First-principles data

Q: What does HSE give for wurtzite GaP (space group P63mc) (+4.5% shear strain between [1-100] and [0001])?
A: The theoretical band gap Eg is 2.03 eV.
Measurements on GaP (P63mc) find a band gap of 2.19 eV (nanostructure, film, 10 K, photoluminescence excitation).

Task: estimate the WC result for Nb5Co2 (space group I4/mmm).
Answer: theoretical band gap Eg 0.00 eV

Q: What does PBE0 give for BaMnBi2O8 (space group C2/m)?
A: The theoretical band gap Eg is 3.12 eV.

Q: What does MS-PBEl give for ScNbMnFe (space group P4_2/mmc)?
A: The theoretical band gap Eg is 0.00 eV.

Task: estimate the SCAN0 result for B3P2As (space group Pmm2) (P = 8 GPa).
Answer: theoretical band gap Eg 2.62 eV

Task: estimate the r²SCAN result for CuAg2In2 (space group P-3m1).
Answer: theoretical band gap Eg 0.00 eV

Q: What does TM give for C2N4O4Te3 (space group C2/c) ([010] axis strained uniaxially by +2.4%)?
A: The theoretical band gap Eg is 0.91 eV.

Task: estimate the LDA result for C20H24N4O10 (space group P-1) (P = 1.5 GPa).
Answer: theoretical band gap Eg 1.60 eV

Q: What does HSE give for Ru2Co3Ag3 (space group Pmm2)?
A: The theoretical band gap Eg is 0.00 eV.

Q: What does DSH give for ordered In0.2Al0.8As0.8Sb0.2 (space group I-4m2) (P = 8 GPa)?
A: The theoretical band gap Eg is 1.84 eV.

Q: What does B3LYP give for SrS3 (strontium trisulfide) (space group Aea2) (biaxially strained by +1.2% in the (001) plane)?
A: The theoretical band gap Eg is 2.60 eV.

Q: What does optPBE-vdW give for ordered HfRhGa0.5Al0.5 (space group P-6m2) (at the lattice parameters of Ti2Rh2GaAl)?
A: The theoretical band gap Eg is 0.00 eV.

Task: estimate the RS-DDH result for LaYbH2O4 (space group Pm) (biaxially strained by -2.4% in the (100) plane) (remark: 4f levels left out).
Answer: theoretical band gap Eg 6.30 eV

Q: What does HSE give for NbCu7 (space group Fm-3m)?
A: The theoretical band gap Eg is 0.00 eV.

Q: What does r²SCAN give for Sn2Pb5Si (space group Pmm2)?
A: The theoretical band gap Eg is 0.00 eV.

Task: estimate the LDA (VWN) result for Ti5Ni3 (space group P4/mmm) (biaxially strained by +2.4% in the (001) plane).
Answer: theoretical band gap Eg 0.00 eV

Q: What does HSE12s give for Cu3AgCd2Si2S4Te4 (space group C2)?
A: The theoretical band gap Eg is 1.12 eV.

Task: estimate the GGA-PBEsol result for AgAu3In (space group C2/c).
Answer: theoretical band gap Eg 0.00 eV

Task: estimate the OFR2 result for BaSbAs (space group P2_1/m) (+1% [001] uniaxial strain, lateral dimensions fixed).
Answer: theoretical band gap Eg 0.00 eV

Q: What does MN15 give for ordered Ga0.6Al0.4P0.8Sb0.2 (space group Imm2) ((001)-plane biaxial strain: +4.5%, cell clamped out of plane)?
A: The theoretical band gap Eg is 2.65 eV.

Task: estimate the HSE result for SrO (strontium monoxide) (space group P6_3/mmc).
Answer: theoretical band gap Eg 4.00 eV
As measured, SrO (NaCl type, Fm-3m) has a band gap of 6.0 eV (approximate).

Task: estimate the BLYP result for palmierite-type barium orthovanadate ([1-100] axis strained uniaxially by +1%).
Answer: theoretical band gap Eg 3.76 eV
In experiments on unstrained Ba3V2O8 (rhombohedral, R-3m), the optical gap is 4.0 eV (fundamental absorption boundary, optical absorption).

Task: estimate the PBEsol+DMFT result for orthorhombic SrCuO2 ([010] axis strained uniaxially by -1%).
Answer: theoretical band gap Eg 3.10 eV
In the lab, SrCuO2 (Cmcm) shows an optical gap of 1.42 eV (roughly, for light polarised along the Cu–O chains, at 300 K, by optical absorption and photoreflectance, on a single crystal).

Task: estimate the OFR2 result for CoSbTe (space group Pmn21).
Answer: theoretical band gap Eg 0.00 eV

Q: What does HSE06+D3 give for ordered BCl1.5I1.5 (space group P-6) (P = 0.5 GPa)?
A: The theoretical band gap Eg is 3.59 eV.

Q: What does HISS+SOC give for LiZrNiIn (space group P4_222)?
A: The theoretical band gap Eg is 0.00 eV.

Task: estimate the HSE06+D3(BJ) result for C4H9N7 (space group P2_1/m) (P = 6 GPa).
Answer: theoretical band gap Eg 5.91 eV

Task: estimate the HSE06+D3(BJ) result for C17H15NO4 (space group P1).
Answer: theoretical band gap Eg 3.52 eV

Task: estimate the LDA result for Cs2InBiI6 (space group R3) (+2.25% shear deformation between [1-100] and [0001]) (remark: doubtful: the cells may differ in a second way, such as a distortion that only some of them made, so their differences needn't come from the stated change).
Answer: theoretical band gap Eg 0.41 eV

Q: What does PBE0-1/3 give for Ag2HgSiSTe3 (space group Cm)?
A: The theoretical band gap Eg is 2.25 eV.

Q: What does r²SCAN give for Hf2TiCrN4 (space group Imma) (Imma ordering, 46% unlike pairs)?
A: The theoretical band gap Eg is 0.00 eV.

Task: estimate the HSE result for Sr2UCu2S5 (space group C2/m) ([001] axis strained uniaxially by +3%).
Answer: theoretical band gap Eg 1.49 eV